Computed values

MgGa2Se4 (I-42m), on the lattice of MgAl2Se4
functional: WC
calculated E_gap: 1.10 eV
lab value: unstrained MgGa2Se4 (defect chalcopyrite-like, tetragonal, I-4): band gap 2.96 eV (powder, 300 K, UV-Vis-NIR diffuse reflectance)

Hg2GePbBi4 (I-4)
functional: PET-OMAD-S (machine-learned potential)
mean atomic volume: 36.8 A^3/atom

NbTaC (P21/m, monoclinic)
functional: DFT (r2SCAN)
D(E) averaged from about 0.2 eV below to about 0.2 eV above EF: 0.256 states/eV per atom
direction-averaged Drude plasma frequency: 3.404 eV
directionally averaged resistivity–mean free path product: 23.98 10⁻¹⁶ Ω m²

Ca2MnO3 (Immm, orthorhombic)
functional: PET-OMat-S (machine-learned potential)
remark: without LO-TO splitting
highest-frequency Γ mode without LO–TO splitting: 684 cm⁻¹

ordered PbS0.75Se0.25 (Pmmn, orthorhombic)
functional: DFT-LDA
effective mass of electrons: 0.35 m_0

Ca2Br3F (Pn-3m)
functional: PET-MAD-S 1.6 (machine-learned potential)
mean atomic volume: 26.8 A^3/atom

V5Si (Cmmm, orthorhombic)
functional: hybrid DFT (HSE06)
lowest q = 0 optical phonon frequency ν_opt (minus sign if imaginary): 152.1 cm⁻¹

ordered Cd0.25Hg0.75O (Pm, monoclinic), (010) in-plane biaxial strain of +1%
functional: optB86b-vdW
mean atomic volume: 15.8 A^3/atom

Zr6HfAl (P-6m2, hexagonal)
functional: hybrid DFT (HSE06)
remark: without LO-TO splitting
highest-frequency Γ mode without LO–TO splitting: 232 cm⁻¹

Ti6HfNb2In3 (Cmmm, orthorhombic), (001) in-plane biaxial strain of +1.2%
functional: HSE12+SOC
D(E) averaged from about 0.4 eV below to about 0.4 eV above EF: 0.611 states/eV per atom
E(ε) − E(0): 3.037 meV per atom
average in-plane normal stress (+ tensile, − compressive): 2.198 GPa

Mg2SnPbPAs3 (P1, triclinic)
functional: r²SCAN+rVV10
mean atomic volume: 27.5 A^3/atom

RuAg3 (P-6m2, hexagonal), in the RuRh3 lattice
functional: HISS
calculated E_gap: 0.00 eV

Zr3IrCuNiAl3 (P-6)
functional: DFT (PBEsol)
remark: without LO-TO splitting
highest-frequency Γ mode without LO–TO splitting: 327 cm⁻¹

Sc2MgSi2 (P4/mbm, tetragonal)
functional: DFT (r2SCAN)
electron-phonon resistivity at 300 K: 29.3 micro-ohm cm

Cu2In2SnSb (P-4m2, tetragonal)
functional: DFT (PBEsol)
ΔHf: 0.00 eV atom⁻¹

NbAgCo3Ni (R3m, rhombohedral), (0001) in-plane biaxial strain of +1.5%
functional: hybrid DFT (HSE06)
remark: doubtful: the cells may be in different spin or electronic states, so their differences needn't come from the stated change
mean atomic volume: 13.5 A^3/atom